{"compound": "trigonal selenium", "system": "(0001)-plane biaxial strain: -1.2%", "method": "r²SCAN+rVV10", "lowest q = 0 optical phonon frequency ν_opt (minus sign if imaginary) [cm^-1]": 112.8}
{"compound": "Mn5Sn3", "space_group": "No. 193", "method": "PET-OMat-S (machine-learned potential)", "bulk modulus B0 [GPa]": 61}
{"compound": "Sr3NiRuO6", "space_group": "No. 167", "method": "r²SCAN", "maximum atom-resolved spin moment [μ_B]": 1.560}
{"compound": "Al4As3Sb", "space_group": "Pmm2", "system": "-2.4% biaxial strain in the (100) plane", "method": "PET-MAD-S 1.6 (machine-learned potential)", "lowest q = 0 optical phonon frequency ν_opt (minus sign if imaginary) [cm^-1]": 68.11}
{"compound": "LaMn2Si2", "space_group": "No. 139", "method": "PET-OMat-S (machine-learned potential)", "formation enthalpy [eV per atom]": -0.6}
{"compound": "ordered Sn0.5Ge0.25Si0.25", "space_group": "No. 156", "method": "GFN1-xTB (tight binding)", "elastic stiffness constant C44 [GPa]": 17.82, "VRH Poisson's ratio": 0.349, "empirical Vickers hardness estimate [GPa]": 3.293, "longitudinal sound speed in the polycrystalline material [km s⁻¹]": 4.332, "transverse wave speed cT in a polycrystalline solid [km s⁻¹]": 2.084, "Debye temperature from elastic constants [K]": 229.8}
{"compound": "Fe4Co2PtNi", "space_group": "No. 12", "method": "EAM (force field)", "bulk modulus B0 [GPa]": 157}
{"compound": "wurtzite aluminum nitride", "space_group": "No. 186", "system": "-1.5% [11-20] uniaxial strain", "observed": "unstrained AlN (P63mc): static permittivity 8.9 (at 1 GHz)", "method": "GGA-PBE", "total (electronic + ionic) dielectric constant": 9}
{"compound": "CsFe2SiAs", "space_group": "No. 107", "system": "AFM, alternating (001) planes", "method": "GGA-PBEsol", "remark": "doubtful", "unit-cell parameter c [Å]": 15.49}
{"compound": "KSrLaWO6", "space_group": "F-43m", "method": "revPBE", "remark": "doubtful", "electron effective mass m* [m0]": 0.72}
{"compound": "PbZnSnS4", "space_group": "No. 160", "method": "PBE+D3(BJ)", "calculated density [g/cm³]": 4.897, "mean NN distance [Å]": 2.526, "unit-cell edge length a [Å]": 3.808, "unit-cell parameter c [Å]": 42.08, "⟨d⟩ from the Sn site to its 6 NNs [Å]": 2.628}
{"compound": "FeCoF4", "space_group": "No. 65", "system": "-0.8% [010] uniaxial strain", "method": "SevenNet-0 (machine-learned potential)", "atomic volume [Å³ per atom]": 12}
{"compound": "ordered Hf0.4Zr0.6O2", "space_group": "No. 166", "system": "-2% [0001] uniaxial strain", "method": "GGA-PBE", "atomic volume [Å³ per atom]": 11}
{"compound": "MnFeB8", "space_group": "No. 12", "method": "PBE+rVV10L", "net magnetization [μB/atom]": 0.0}
{"compound": "ordered Sn0.5Ge0.5Te", "space_group": "No. 99", "method": "rSCAN", "mean density of states in a window of roughly ±0.2 eV centred on EF [states/eV per atom]": 0.382, "mean magnitude of the group velocity on the Fermi surface [10⁵ m/s]": 5.156}
{"compound": "ordered W0.5Mo0.5S1.5Se0.5", "system": "isolated sheet", "method": "DFT-LDA", "computed band gap [eV]": 1.8}
{"compound": "YFe3GaBi", "space_group": "No. 187", "system": "cell parameters taken from YRu3GaBi", "method": "GGA-PBEsol", "mean NN distance [Å]": 2.624, "⟨d⟩ from the Fe site to its 8 NNs [Å]": 2.706}
{"compound": "Bi2ScAlO6", "space_group": "No. 123", "system": "under 4 GPa", "method": "TPSS", "remark": "doubtful", "mh* (harmonic average over directions) [m0]": 1.403}
{"compound": "In2GaPAs2", "space_group": "No. 44", "system": "(100)-plane biaxial strain: +1.5%", "method": "vdW-DF-C09", "lowest q = 0 optical phonon frequency ν_opt (minus sign if imaginary) [cm^-1]": 49.04}
{"compound": "MgHgZnTe3", "space_group": "No. 8", "method": "AM05", "remark": "doubtful: it includes the strain energy of another functional's geometry", "formation enthalpy [eV per atom]": -0.4}
{"compound": "ZnTlGaO4", "space_group": "R3m", "system": "at 4.5 GPa", "method": "GGA-PBE", "computed band gap [eV]": 0.6}
{"compound": "hafnium orthosilicate", "space_group": "No. 216", "observed": "HfSiO4 (hafnon (zircon structure), I41/amd): formation enthalpy -2050.6 kJ/mol (298 K, drop solution calorimetry)", "method": "AM05", "formation enthalpy [eV per atom]": -3.0}
{"compound": "monoclinic hafnia", "space_group": "No. 14", "system": "under 3 GPa", "observed": "HfO2 (P21/c) at ambient pressure: volume 11.53 Å³/atom (diffraction)", "method": "PET-MAD-S 1.6 (machine-learned potential)", "atomic volume [Å³ per atom]": 11}
{"compound": "ordered HgS0.75Te0.25", "space_group": "No. 121", "method": "GGA-PBEsol", "computed band gap [eV]": 0.0}